Formula  Symmetry  observed  Method  Remark  Result
BKO2  R-3c  volume 14.37 Å³/atom (diffraction)  PBE+D3  -  volume 14.3 Å³/atom
Ca2Mg5Si8O22(OH)2  C2/m  -  r2SCAN0  -  electronic permittivity 2.50
siderite (CFeO3)  -  C33 125 GPa (by Brillouin spectroscopy), C44 41 GPa (by Brillouin spectroscopy), C66 59 GPa (give or take 3, by Brillouin spectroscopy)  r2SCAN+D3  D3 may have made this false  elastic constant C33 149 GPa; elastic constant C44 44.4 GPa; elastic constant C66 58.3 GPa
chalcopyrite ZnGeP2  I-42d  bulk modulus 79 GPa (energy-dispersive x-ray diffraction in a diamond anvil cell)  r2SCAN, under hydrostatic pressure  -  bulk modulus 84 GPa
perovskite NdO3Sc  -  NdO3Sc (Pnma): refractive index 2.15 (film, ellipsometry at 400 nm)  GGA-PBE  of the electrons alone, at long wavelengths  refractive index 2.21; birefringence 0.0614
tetragonal C2Ce  -  a = 3.875, c = 6.477 Å (diffraction)  BLYP  -  lattice constant a 3.883 Å; lattice constant c 6.433 Å
Al4W  Cm  -  LAK  -  magnetic moment 0.00 μB/atom
Ba2InSe5Y  Cmc2_1  -  vdW-DF3-opt2  -  formation energy -1.69 eV/atom